At the SevenNet-l3i5 (machine-learned potential) level, Tl3ClBr2 (space group #164) shows an elastic stiffness constant C44 of 9.24 GPa, a ν_VRH of 0.366, an isotropic aggregate VP of 2.114 km s⁻¹, a speed of sound (shear waves, polycrystal) of 0.971 km s⁻¹ and a θD from elastic constants of 97.59 K.
According to PBEsol, CuNiO2 (space group #12) (magnetic ordering: UUD) has an electronic density of states near the Fermi level (within about 0.4 eV) of 0.535 states/eV per atom, a spin polarisation near the Fermi level of 11.09 %, a maximum site-projected spin moment of 1.017 μB and a magnetic energy difference E − E(FM start) of 44.60 meV per Ni atom.
At the r2SCAN level, BaPtBiO6 (space group #149) shows an E_f of -1.34 eV atom⁻¹.
According to LDA, LuAlH6 (space group #166) (under 8 GPa pressure) (remark: doubtful) has a hole effective mass mh* harmonically averaged over directions of 0.347 m0.
At the HSE06 level, MgZnSn (space group #194) shows a cell volume per atom of 20.9 A^3/atom.
According to PBEsol, LaZn2 (space group #74) ((010) in-plane biaxial strain of -1.5%) has a longest Zn–neighbour distance in the first coordination sphere of 2.742 Å and a (010) out-of-plane strain of 1.209 %.
At the rVV10 level, C2H6Zn (space group #14) (in the unit cell of C2H6Hg) shows an electron effective mass m* of 0.63 m0.
At the r²SCAN+D3(BJ) level, C14H12Cl6Si2 (space group P-1) shows a cell volume per atom of 13.2 A^3/atom. As measured, C14H12Cl6Si2 (P-1) has a volume of 13.78 Å³/atom (293 K, diffraction).